First-principles data

trirutile zinc antimonate was studied in DFT (r2SCAN), where its B0 equals 197 GPa.
Within DFT (r2SCAN), AlCr4 [I4/m] is found to have a B0 of 114 GPa.
RhZn4 [I4/m] was studied in DFT (r2SCAN), where its B0 equals 133 GPa.
Within DFT (r2SCAN), SnPr2Si2Se8 [Cc] is found to have a B0 of 33 GPa.
CuDy2Ge4O12 [P-1] was studied in r²SCAN+rVV10, where its B0 equals 97 GPa.
Sc5Te2 [Cmcm] was studied in DFT (r2SCAN), where its B0 equals 70 GPa.
Sn4S5 [I4/m] was studied in DFT (r2SCAN), where its B0 equals 50 GPa.
Ag2LaSi2 [I4/mmm] was studied in DFT (PBEsol), where its B0 equals 106 GPa.
CsCl-type AlSc was studied in DFT (PBEsol), where its B0 equals 82 GPa.
CaCu5-type LaNi5 [P6/mmm] was studied in DFT (r2SCAN), where its B0 equals 147 GPa. When it is measured, the bulk modulus is 137.4 GPa (ultrasound).
Ni20Zr6P13 [P-6] was studied in DFT (r2SCAN), where its B0 equals 206 GPa.
Within r²SCAN+rVV10, Cs3Ag3Sb2 [R-3m] is found to have a B0 of 20 GPa.